Zr₂N₂Te in P6₃/mmc, #194; PET-OMAD-S (machine-learned potential); E_form: -1.58 eV per atom
L10 AuCu; PBEsol; E_form: -0.06 eV per atom [measured: formation enthalpy = -18 kJ/mol (at 320 K, by liquid tin solution calorimetry)]
Sn₂TeSe₆ in C2/m, #12; r²SCAN+D3(BJ); E_form: -0.29 eV per atom
KRbTiBrCl₅ in Imm2, #44; SOGGA; E_form: -1.79 eV per atom
Ti₂Ru₄Ni₂AlSi₃ in I4mm, #107; BEEF-vdW (remark: doubtful: it includes the strain energy of another functional's geometry); E_form: -0.60 eV per atom
TaMo₃CN in Imm2, #44; MACE-MPA-0 (machine-learned potential); E_form: -0.26 eV per atom
Sn₅GeSe₁₂ in C2, #5; r2SCAN (remark: doubtful: it includes the strain energy of another functional's geometry); E_form: -0.36 eV per atom
Sc₂Zr₃TiNb₂C₈ in C2/m, #12; r2SCAN; E_form: -0.88 eV per atom